Calculated properties

Mg3Hg2Se5 in I-4m2 was studied in r2SCAN+rVV10, where its atomic volume equals 27 Å^3/atom.

Within r²SCAN, a (100)-oriented surface of Pd7Mo in Fm-3m is found to have a surface energy of 1.8 J/m^2.

Within AMSET without the carriers' screening of phonons (r2SCAN's bands fitted to HSE06's, with spin-orbit coupling), MgCdZn2Te4 in I-42m is found to have a relative contribution of polar optical phonons to hole scattering in the pure crystal at 900 K of 93 %, a p-type power factor anisotropy at 900 K (AMSET, best-axis peak over worst-axis value at the same doping) of 1.0, a maximum p-type power factor along the best axis at 900 K from AMSET of 14.8 μW/(cm K²), an AMSET electrical conductivity at 900 K for a hole concentration of 10¹⁹ cm⁻³ of 20 S/cm and a hole drift mobility μ computed using AMSET at a carrier density of 10¹⁹ cm⁻³ and 900 K of 13 cm²/Vs.

Experiment gives CaSnO3 (R-3) a volume of 13.29 Å³/atom (diffraction). Within rev-vdW-DF2, CaSnO3 in R-3 is found to have an atomic volume of 14 Å^3/atom.

In experiments on Zr2K2O5 (Pnna), the volume is 15.36 Å³/atom (diffraction). Within r²SCAN, Zr2K2O5 in Pnna is found to have an atomic volume of 15 Å^3/atom.

Within r²SCAN, Ti3GeO8 in Amm2 is found to have an atomic volume of 10 Å^3/atom.

Within r2SCAN+rVV10, BiIn8As7 in F-43m is found to have an atomic volume of 29 Å^3/atom.

A (110)-oriented surface of ZnMg2Te3 in Cmc2_1 was studied in r2SCAN+rVV10, where its surface energy equals 0.4 J/m^2.

VSbO4 in I4_1md was studied in r²SCAN, where its bulk modulus K equals 218 GPa.

A (11-22)-oriented surface of Sn6Mn6Sm in P6/mmm was studied in r²SCAN, where its WF equals 4.0 eV.

Ti4MgC3 in R-3m was studied in r²SCAN, where its net magnetic moment μ equals 0.0 μB/atom.

AlZn7 in P-6m2 was studied in r2SCAN+rVV10, where its volumetric mass density equals 6.92 g/cm3, its ΔE vs. competing phases equals 32 meV per atom, its E_coh per atom equals 1.91 eV/atom and its N(EF) equals 0.21 per eV per atom.

Within strained cells' stresses (r2SCAN+rVV10), RhTe6Br3 in R-3c is found to have a longitudinal modulus used as AMSET input of 36 GPa.

SnBeAsP in Cc was studied in HSE, where its calculated E_gap equals 1.4 eV.

Au6CuMg5 in Immm was studied in r2SCAN, with independent particles, where its extinction coefficient κ of the film at a wavelength of 193 nm equals 1.39 and its film RI at 193 nm equals 1.06.

Within r²SCAN, Nb4TaSr2O9 in P4/mmm is found to have a lowest principal plasma energy of 0.91 eV, an ωp,mid/ωp,max (principal values) of 1, a planar-surface αs of 62 %, a daylight transmittance at a film thickness of 10 nm of 48 %, a Q_LSP (−ε′/ε″) at 633 nm of 0.00 and a reflectance at 633 nm of 31 %.

Within r²SCAN, the (201) surface of Y5BS4 in C2/m is found to have a surface energy of 1.0 J/m^2.

A (11-21)-oriented surface of CrNbSi in P-62m (treated as non-magnetic) was studied in GGA-PBEsol, where its surface energy equals 2.8 J/m^2.

The (10-10) surface of NaAg3Al2 in P6/mmm was studied in r²SCAN (remark: perhaps lowered by a distortion), where its surface energy equals 0.9 J/m^2.

AlYN2 in Pna2_1 was studied in r²SCAN, where its shear modulus equals 57 GPa and its modulus of elasticity equals 153 GPa.

Within HSE06 with spin-orbit coupling, SiS in Cmc2_1 is found to have a minimum direct gap minus fundamental gap from HSE06 with spin-orbit coupling of 0.14 eV and a SOC-induced band gap narrowing (HSE06) of 0.00 eV.

Within r2SCAN with the coupling to phonons, Ti2ScN2 in Immm is found to have an electronic specific heat coefficient γ calculated with r2SCAN of 9.98 mJ/(mol K²).

KNiAsO4 in R-3 was studied in Boltzmann equation in r2SCAN+U (remark: without scattering by spins), where its lattice thermal conductivity anisotropy κ_max/κ_min at 300 K (r2SCAN+U) equals 2.22, its lowest directional κL at 300 K (r²SCAN+U) equals 2.77 W/(m K) and its r2SCAN+U BTE lattice thermal conductivity κ_lat at 300 K, averaged over x, y and z equals 5.04 W/(m K).

AuSr2Ge3 in C2/m was studied in r²SCAN, where its ΔHf equals -0.7 eV/atom.

Within linear response in r2SCAN, Sc3GeS2 in C2/m (spin-orbit: if heavy) is found to have a λ of 0.25.

Within r²SCAN, Al3Zr5 in I4/mcm is found to have an atomic volume of 21 Å^3/atom.

A (001)-oriented surface of W3V in Immm was studied in r²SCAN, where its surface energy equals 3.4 J/m^2.

Within r2SCAN+rVV10, Ti2ZrCaO7 in P-1 is found to have a maximum M2 (longitudinal acoustic mode) of 1.14 10⁻¹⁵ s³/kg, a largest Brillouin scattering figure of merit n⁷p²/ρv of 113.4 10⁻⁹ m² s/kg, a pressure dependence of the mean index of refraction d⟨n⟩/dP of 0.97 10⁻³ per GPa and a maximum stress-optic coefficient of 6.50 per TPa.

stannite SnBeCu2S4 was studied in r²SCAN, where its atomic volume equals 18 Å^3/atom.

BeHg3S4 in I-42m was studied in r²SCAN, where its atomic volume equals 22 Å^3/atom.

In3Sr in P6_3/mmc was studied in r²SCAN, where its volumetric mass density equals 6.20 g/cm3, its ΔE vs. competing phases equals 57 meV per atom, its E_coh per atom equals 2.68 eV/atom and its N(EF) equals 0.57 per eV per atom.

Al3InSb4 in P-43m was studied in HSEsol, where its calculated E_gap equals 1.5 eV.